Computed values

When CsBrF6 (R-3m) is calculated with PET-MAD-S 1.6 (machine-learned potential), the atomic volume is 18.4 Å³/atom. As measured, CsBrF6 (R-3) has a volume of 17.48 Å³/atom (diffraction).
We ran HSEsol on tetragonal Ni6PtW (P4/mmm, no. 123) and found that its atomic volume is 11.3 Å³/atom.
We ran DFT-PBEsol on Mg2Co2Sn (P4/mbm) and found that its ρ_calc is 5.825 g/cc, its mean nearest-neighbour distance is 2.494 Å, its cell length a is 6.258 Å, its unit cell dimension c is 4.152 Å and its mean Sn-site bond distance (CN = 4) is 2.471 Å.
When tetragonal Co6WTa (I4mm, no. 107) is calculated with DFT (r2SCAN), the optical reflectivity at a wavelength of 589 nm is 63.13 %, the real refractive index (589 nm) is 5.036, the absorption index k at 589 nm is 4.266, the real refractive index (193 nm) is 1.091 and the absorption index k at 193 nm is 2.495.
When monoclinic GaNaCl3Br (Cm, no. 8) (Cm ordering, 44% unlike pairs) is calculated with hybrid DFT (HSE06) (remark: doubtful: it includes the strain energy of another functional's geometry), the total energy with respect to the P1-ordered phase is -2.204 meV per atom.
When orthorhombic CrTiHf2N4 (Pmm2, no. 25) is calculated with SevenNet-l3i5 (machine-learned potential), the lowest zone-centre optic mode frequency (negative when imaginary) is -75.85 1/cm.
We ran DFT (LDA) on trigonal KCsGe2P2 (P3m1, no. 156) and found that its atomic volume is 25.3 Å³/atom.
We ran DFT (r2SCAN) on cubic Ca3SrO4 (Pm-3m, no. 221) and found that its atomic volume is 14.8 Å³/atom.
We ran rVV10 on Hf3W2Se9Te (P3m1) and found that its atomic volume is 24.4 Å³/atom.
When orthorhombic Co2SrO3 (Cmmm, no. 65) is calculated with DFT-PBEsol, the formation energy is -1.43 eV per atom.
We ran r2SCAN+SOC on cubic FeLiNa2H6 (Fm-3m, no. 225) and found that its DOS within ~0.2 eV of EF is 0.460 states/eV per atom, its maximum local spin moment is 1.130 μ_B and its largest single-atom μ_orb (magnitude) is 0.178 μ_B.
When InGe (F-43m) is calculated with AM05 (remark: without LO-TO splitting), the highest Γ-point phonon frequency is 166 1/cm.
We ran PET-OMat-S+D3(BJ) (machine-learned potential) on triclinic C20H10N4O2 (P-1, no. 2) (at a pressure of 2 GPa) and found that its atomic volume is 9.0 Å³/atom. Experiment gives C20H10N4O2 (P-1) at ambient pressure a volume of 10.30 Å³/atom (296 K, diffraction).
When tetragonal PbZrSr2O6 (I4/m, no. 87) is calculated with DFT (r2SCAN), the atomic volume is 14.3 Å³/atom.
We ran DFT (r2SCAN) on tetragonal RbClF (I4/mmm, no. 139) and found that its formation energy is -2.00 eV per atom.
When CuFe2CoNi (P4mm) is calculated with DFT (r2SCAN) (remark: doubtful: it includes the strain energy of another functional's geometry), the formation energy is 0.01 eV per atom.
We ran DFT (r2SCAN) on alpha-Y2Si2O7 (P-1) (+0.5% uniaxial strain along [001]) and found that its lowest zone-centre optic mode frequency (negative when imaginary) is 54.06 1/cm, its average high-frequency dielectric constant is 3.284 and its long-wavelength refractive index n∞ averaged over polarisation directions is 1.812. Experiment gives unstrained Y2Si2O7 (phase not stated) a refractive index of 1.738 (at 589 nm, middle principal value).
We ran hybrid DFT (HSE06) on rhombohedral Sn3Bi2As6 (R3m, no. 160) and found that its calculated bandgap is 0.00 eV.
When monoclinic Tl3AgNa2S6 (C2/m, no. 12) ((001) plane strained biaxially by +1.5%) is calculated with sX-LDA, the calculated minimum direct energy gap is 0.901 eV.
We ran PBEsol+DMFT on tetragonal MnWCaP2 (I-4m2, no. 119) ([100] axis strained uniaxially by +2%) and found that its maximum dynamically screened moment of a d shell in the paramagnetic state is 2.220 μ_B and its largest instantaneous d-electron local moment is 2.709 μ_B.
When hexagonal AlInS3 (P6_3/mmc, no. 194) ((10-10) plane strained biaxially by -2%) is calculated with DFT-PBEsol, the hole conductivity effective mass (directional harmonic mean) is 0.626 m_0, the strain energy per atom is 6.277 meV per atom and the average in-plane stress (σxx + σyy)/2 (tensile > 0) is -2.444 GPa.
We ran r2SCAN+D3(BJ) on monoclinic SbS2 (C2/m, no. 12) ((001) plane strained biaxially by -1.5%) and found that its calculated minimum direct energy gap is 1.726 eV.
We ran v2-sregTM on tetragonal Pt3CoLa2Ge4 (P-4m2, no. 115) (ferromagnetic) and found that its total magnetic moment per atom is 0.11 μ_B/atom.
When Hf7AlN2 (Fm-3m) (on the lattice of Ti7AlN2) is calculated with BEEF-vdW, the B0 is 337 GPa.